Simulation summary

According to DFT (PBE), B-type samarium sesquioxide has an E_form of -3.38 eV per atom. Experiment gives it a formation enthalpy of -1823.6 kJ/mol (monoclinic, 298 K).
At the DFT (PBE) level, TiVMn₃ (P4/nmm) shows a net magnetization of 0.08 Bohr magnetons per atom.
At the DFT (r2SCAN) level, Be2AlCN (Pnma) shows a shear modulus of elasticity of 159 GPa and an elastic modulus of 374 GPa.
At the DFT (PBE) level, CaIr₂Ge₂ (I4/mmm) shows a cell volume per atom of 18.4 Å³/atom.
At the DFT (r2SCAN) level, Na₂GeOsO₆ (P2₁/c) shows a ρ of 6.56 g/cm3, an energy relative to competing phases of 85 meV/atom, an atomization energy per atom of 4.66 eV per atom and a density of states at the Fermi level of 0.28 per eV per atom.
At the DFT (PBE) level, LuScBr₃Cl₃ (R3) shows a cell volume per atom of 35.3 Å³/atom.
According to DFT (PBEsol), SrMnO₃ (strontium manganese trioxide) (C222₁) has a cell volume per atom of 11.3 Å³/atom. As measured, SrMnO3 (P63/mmc) has a volume of 11.64 Å³/atom (diffraction).
At the r2SCAN+rVV10 level, NaTl₂BiF₆ (C2/m) shows an E_form of -2.40 eV per atom.
According to DFT (r2SCAN), Na2CuP (P63/mmc) has a shear modulus of elasticity of 30 GPa and an elastic modulus of 73 GPa.
At the DFT (r2SCAN) level, Be6Nb2VN9 (P1) shows a theoretical E_g (direct) of 2.35 eV.
According to DFT (PBEsol), CaAuSb (P63mc) has a net magnetization of 0.00 Bohr magnetons per atom.
According to DFT (r2SCAN), Nb₂OsAl₃ (P6₃/mmc) has a cell volume per atom of 15.5 Å³/atom.
According to hybrid DFT (HSE06), LiAlSi₂O₆ (C222) has a theoretical energy band gap of 6.85 eV.
According to DFT (r2SCAN), CsFe(CO₃)₂ (R-3) has a net magnetization of 0.00 Bohr magnetons per atom.
At the r2SCANh level, La₂BiH₃ (I4/mcm) shows a cell volume per atom of 19.3 Å³/atom.
At the r2SCAN+rVV10 level, B₂TeSe₂ (Cmcm) shows a cell volume per atom of 24.1 Å³/atom.
At the DFT (PBE) level, thiogallate-type Hg₂GeSe₄ shows a cell volume per atom of 28.2 Å³/atom. As measured, it has a volume of 25.87 Å³/atom (150 K, diffraction).
According to DFT (r2SCAN), Hf₂IrGe (Cm) has an E_form of -0.90 eV per atom.
According to DFT (r2SCAN), Ni₂PdO₄ (Fd-3m) has a cell volume per atom of 10.4 Å³/atom.
At the DFT (r2SCAN) level, Tl₂SbF₅ (Cmcm) shows a theoretical energy band gap of 3.86 eV.
According to DFT (r2SCAN), BeF₂ (beryllium difluoride) (I-4m2) has a net magnetization of 0.00 Bohr magnetons per atom.
At the r2SCAN+rVV10 level, Sb2O3 (Pccn) shows a cell volume per atom of 16.3 Å³/atom. In experiments on it, the volume is 16.56 Å³/atom (diffraction).
At the hybrid DFT (HSE06) level, CsRuO₃ (P-6m2) shows a Heyd–Scuseria–Ernzerhof (HSE06) energy gap E_g of 2.57 eV.
At the DFT (r2SCAN) level, ZrCo₂NiB₂ (Cmmm) (remark: the magnetic order is undecided) shows a net magnetization of 0.05 Bohr magnetons per atom.
According to r2SCAN+rVV10, Cs₂CaBr₄ (I4/mmm) (spin-restricted) has a ρ of 3.68 g/cm3 and an atomization energy per atom of 3.58 eV per atom.
At the DFT (r2SCAN) level, MgPt2In (I4/mmm) shows an incompressibility of 157 GPa.
According to DFT (PBE), K₃BiS₄ (I-43m) has a cell volume per atom of 30.8 Å³/atom.
At the DFT (r2SCAN) level, Y₄MgH₆ (I4/mmm) shows a cell volume per atom of 14.7 Å³/atom.
According to r2SCAN0, cubic perovskite caesium calcium fluoride has a theoretical E_g (direct) of 10.57 eV, a ρ of 4.18 g/cm3 and an energy relative to competing phases of -10 meV/atom.
At the DFT (r2SCAN) level, Y₂UO₅ (R-3m) shows an E_form of -3.74 eV per atom.
At the PBEsol+DMFT at 600 K level, ErFe₃(BO₃)₄ (erbium ferroborate) (R32) (remark: 4f levels left out) shows a magnetic-ion contribution to the states at the poorer edge of that gap of 46 %.
At the DFT (PBE) level, Ag₂TiTeO₆ (R3) shows a cell volume per atom of 13.7 Å³/atom.